r²SCAN gives YRu6P4 [P-6m2] a bulk modulus K of 248 GPa. r²SCAN predicts that tetragonal CaRu2SiP [I4mm, tetragonal] has a bulk modulus K of 128 GPa. r²SCAN gives monoclinic Sr3In2Ga2 [C2/m, monoclinic] a bulk modulus K of 36 GPa. r2SCAN+rVV10 predicts that tetragonal manganese gallium selenide [P-42m, tetragonal] has a bulk modulus K of 46 GPa. Measurements on MnGa2Se4 (low-pressure tetragonal phase, I-4) find a bulk modulus of 44 GPa (high-pressure X-ray diffraction). r2SCAN+rVV10 gives orthorhombic BaYbCdSb2 [Cmc2_1, orthorhombic] a bulk modulus K of 41 GPa. r²SCAN gives Sr3B6O11(OH)2 [P-1] a bulk modulus K of 90 GPa. r²SCAN gives hexagonal Mo4GaAlC2 [P-6m2, hexagonal] a bulk modulus K of 203 GPa. r²SCAN gives monoclinic Mg2CuGa [P2_1/m, monoclinic] a bulk modulus K of 64 GPa. r²SCAN predicts that tetragonal Y4CoAg3 [P4/mmm, tetragonal] has a bulk modulus K of 72 GPa. r²SCAN predicts that tetragonal Ni2RhPdSi2 [P4mm, tetragonal] has a bulk modulus K of 221 GPa. r²SCAN gives monoclinic Pd8InAl2 [C2/m, monoclinic] a bulk modulus K of 163 GPa. r²SCAN predicts that Ag5Al7 [Pmm2] has a bulk modulus K of 100 GPa. r²SCAN gives orthorhombic cesium hydroxide [Pnma, orthorhombic] a bulk modulus K of 22 GPa. r²SCAN gives monoclinic BaNi2S4 [P2_1/m, monoclinic] a bulk modulus K of 56 GPa. r²SCAN predicts that trigonal SnNb6S8 [P-3, trigonal] has a bulk modulus K of 104 GPa. r²SCAN gives Ta2AlC MAX phase [P6_3/mmc, hexagonal] a bulk modulus K of 208 GPa. In experiments on it, the bulk modulus is 251 GPa (MAX phase). r²SCAN predicts that orthorhombic MgSi2B12 [Pnma, orthorhombic] has a bulk modulus K of 173 GPa. r²SCAN gives monoclinic Ca4Ir8P7 [P2_1/m, monoclinic] a bulk modulus K of 174 GPa. r2SCAN+U predicts that triclinic CaZn3V4O12 [P-1, triclinic] has a bulk modulus K of 218 GPa. r²SCAN gives triclinic copper pyrovanadate [P-1, triclinic] a bulk modulus K of 78 GPa. Experimentally, it has a bulk modulus of 67 GPa (give or take 8, at room temperature, by x-ray diffraction under pressure, on a single crystal). r²SCAN gives rhombohedral La3Ni8Ag [R3m, rhombohedral] a bulk modulus K of 116 GPa. r²SCAN predicts that tetragonal ZrZn2Al [P4/mmm, tetragonal] has a bulk modulus K of 110 GPa. r²SCAN gives cubic TaMnFeSn [F-43m, cubic] a bulk modulus K of 145 GPa. r²SCAN predicts that tetragonal Sc4FeIr3 [I4/mmm, tetragonal] has a bulk modulus K of 154 GPa.